TlLi2AsO4 (space group I-42m)
functional: TASK
direction-averaged hole mass mh (harmonic mean): 1.123 m₀

TlLiSSe (space group I2_12_12_1)
functional: MACE-MPA-0 (machine-learned potential)
cell volume per atom: 26 Å³ per atom

InGaAs2 (space group I-42d)
functional: DFT (PBEsol)
cell volume per atom: 25 Å³ per atom

SrZn2F6 (space group P-31m), -1% uniaxial strain along [1-100]
functional: DFT (PBEsol)
static dielectric constant κ: 8

SnZn2AuCa (space group I4mm)
functional: DFT (r2SCAN)
cell volume per atom: 21 Å³ per atom

LiSnAs (space group R-3m)
functional: r²SCAN+rVV10
lowest optical-branch frequency at the BZ center (negative for an imaginary mode): 60.96 1/cm

Zn3LiTlO4 (space group Cm)
functional: hybrid DFT (HSE06)
computed band-gap energy: 3.0 eV

In8PAs5Sb2 (space group R3m)
functional: DFT (PBEsol)
Voigt–Reuss–Hill shear modulus: 23.85 GPa
Young's modulus E in the Hill approximation: 62.12 GPa
elastic stiffness constant C11: 87.99 GPa
elastic stiffness constant C12: 37.48 GPa
elastic stiffness constant C13: 30.87 GPa
elastic stiffness constant C33: 97.10 GPa

TlAcSe2 (space group R-3m)
functional: DFT (PBEsol)
lowest optical-branch frequency at the BZ center (negative for an imaginary mode): 39.76 1/cm
ε∞ (isotropic average): 7.658
polarization-averaged long-wavelength refractive index: 2.767
optical anisotropy Δn (ne − no): -0.015

Cs2O8IBr (space group I-4m2), +1.5% biaxial strain in the (001) plane, other dimensions held
functional: DD-RSH-CAM
computed lowest direct bandgap: 8.248 eV

HfPdNiCu (space group Pmmm)
functional: DFT (PBEsol)
lowest optical-branch frequency at the BZ center (negative for an imaginary mode): 81.83 1/cm

AlGa3B3N7 (space group R3m), at 8 GPa
functional: DFT (r2SCAN)
a-axis length: 2.893 Å
c-axis length: 50.10 Å
density: 5.030 g/cm³
average nearest-neighbor distance: 1.671 Å
minimum first-shell distance around Al: 1.814 Å
maximum distance from Al to its first-shell neighbors: 1.818 Å

C2GeSi5 (space group P3m1)
functional: hybrid DFT (HSE06)
DOS within ~0.2 eV of EF: 0.100 states/eV per atom

NiHfTi2 (space group P4/mmm)
functional: HISS
DOS within ~0.2 eV of EF: 0.679 states/eV per atom
average Fermi velocity: 3.134 10⁵ m/s

Cr2W (space group Fd-3m)
functional: DFT (r2SCAN)
a-axis length: 6.764 Å
density: 12.36 g/cm³
average nearest-neighbor distance: 2.529 Å

AlNiP (space group F-43m)
functional: DFT (r2SCAN)
B0: 150 GPa

HgMgTe2 (space group P-4m2)
functional: WC
cell volume per atom: 34 Å³ per atom

MgCaC3 (space group Pmn2_1)
functional: PBEsol+D3(BJ)
direction-averaged hole mass mh (harmonic mean): 1.216 m₀

AgRuMo5Ti (space group Pmm2)
functional: DFT (PBEsol)
remark: without LO-TO splitting
highest-frequency Γ mode without LO–TO splitting: 323 1/cm

HfLi2CaSrSe5 (space group Cm)
functional: DFT (r2SCAN)
effective mass of electrons: 0.43 m₀

Mo2SSeTe2 (space group R3m), +1.2% biaxial strain in the (0001) plane
functional: r²SCAN+rVV10
a-axis length: 3.431 Å
c-axis length: 39.71 Å
density: 6.869 g/cm³
average nearest-neighbor distance: 2.570 Å
minimum first-shell distance around Se: 2.544 Å
maximum distance from Se to its first-shell neighbors: 2.544 Å

cuprous chromite (CuCrO2) (space group Cmcm)
functional: optPBE-vdW
cell volume per atom: 11 Å³ per atom
measured: CuCrO2 (R-3m): volume 10.91 Å³/atom (diffraction)

V4CoTiHf2Ge4 (space group Amm2), at 5 GPa
functional: DFT (PBEsol)
remark: without LO-TO splitting
highest-frequency Γ mode without LO–TO splitting: 355 1/cm

Zn2Sc3Ge (space group P-3m1)
functional: WC
DOS within ~0.2 eV of EF: 0.609 states/eV per atom

Ga2NSb (space group Pmc2_1), +1.2% uniaxial strain along [100]
functional: hybrid DFT (HSE06)
DOS within ~0.2 eV of EF: 0.118 states/eV per atom
strain energy Es: 0.686 meV atom⁻¹
σ_uniaxial (tensile > 0): 1.084 GPa

ZnHgMg2S4 (space group R3m)
functional: DFT (r2SCAN)
heat of formation: -1.1 eV atom⁻¹

LaCu2SiAs (space group I4mm)
functional: BLYP
computed band-gap energy: 0.0 eV

GdNbO4 (space group I41/amd), on the lattice of GdVO4
functional: DFT (r2SCAN)
maximum local spin moment: 6.906 Bohr magnetons

Lu3Y2GaN6 (space group P-6m2), on the lattice of Sc3Y2GaN6
functional: DFT (PBEsol)
remark: doubtful
static dielectric constant κ: 26

L12 PtCo3
functional: DFT (PBEsol)
computed band-gap energy: 0.0 eV

CdSiBi2 (space group I-42d), +2% uniaxial strain along [100]
functional: DFT (r2SCAN)
cell volume per atom: 34 Å³ per atom

BaCaSr4In2O2 (space group I4/mmm)
functional: hybrid DFT (HSE06)
lowest optical-branch frequency at the BZ center (negative for an imaginary mode): 22.01 1/cm